Calculated properties

hexagonal MoSeTe (space group P6̄m2, #187), biaxially strained by -1% in the (0001) plane by HSE06@PBE => calculated E_gap 1.09 eV
orthorhombic ordered GaP₀.₄As₀.₆ (space group Imm2, #44), -1% uniaxial strain parallel to [010] by HSE06@PBE => calculated E_gap 1.81 eV; vs measured: unstrained GaP0.4As0.6 (alloy, F-43m): band gap 1.91 eV (300 K)
cubic CoTi (space group Pm3̄m, #221), cell parameters taken from CoFe by LAK => magnetic moment per atom 0.44 Bohr magnetons per atom
CuBiF4 (space group Cmmm) by PBE (remark: without LO-TO splitting) => top zone-centre optical mode 384 cm^-1
In2AlP2As (space group P3m1) by PBEsol => electron band mass 0.05 mₑ
rhombohedral ordered In₀.₈Ga₀.₂Bi (space group R3m, #160), (0001) in-plane biaxial strain of +2.25%, no out-of-plane cell relaxation by PBE => calculated E_gap 0.00 eV
W3MoS4Se4 (space group Pmm2), +2% biaxial strain in the (010) plane by GFN1-xTB (tight binding) => V/N 18.6 Å³ per atom
cubic lithium sulfide, biaxially strained by +1% in the (001) plane by MS2 => V/N 15.4 Å³ per atom; vs measured: unstrained Li2S (Fm-3m): volume 15.62 Å³/atom (diffraction)